Simulation summary

* GaRa3N3 (space group P21/c): r2SCAN meta-GGA volume 22.1 Å³ per atom
* CuZrPS (space group P3m1): r2SCAN meta-GGA volume 18.1 Å³ per atom
* PbGe5O12 (space group P-31m): r2SCAN meta-GGA volume 9.9 Å³ per atom
* SnInAu2Li4 (space group P-4m2): r2SCAN meta-GGA volume 17.0 Å³ per atom
* TiTl2O3 (space group Pnma): r²SCAN+U volume 19.4 Å³ per atom
* Mo2LaSi2C (space group P4/mmm): r2SCAN meta-GGA volume 16.4 Å³ per atom
* ScMgCaN2 (space group P3m1): r2SCAN meta-GGA volume 15.8 Å³ per atom
* AlZrMgB6 (space group Pbam): r2SCAN meta-GGA volume 9.4 Å³ per atom
* TiO4Se (space group C2/m): r²SCAN+D4 volume 13.4 Å³ per atom
* beta-lithium metatitanate (space group C2/c): r²SCAN+U volume 8.8 Å³ per atom [expt.: volume 8.86 Å³/atom (diffraction)]
* Ti4ScN5 (space group C2/m): r2SCAN meta-GGA volume 9.8 Å³ per atom
* SiTeSe (space group P21/c): optB86b-vdW volume 30.2 Å³ per atom
* In5SnSb3Te (space group P1): r²SCAN+rVV10 volume 35.1 Å³ per atom
* Mg2Mo3O8 (space group P63mc): r²SCAN+U volume 11.0 Å³ per atom [expt.: volume 10.93 Å³/atom (293 K, diffraction)]
* Ba2Bi2TiNb2O12 (space group Fmm2): HSE06 hybrid DFT volume 14.1 Å³ per atom
* SnBi2Te4 (space group R-3m): r²SCAN+rVV10 volume 33.9 Å³ per atom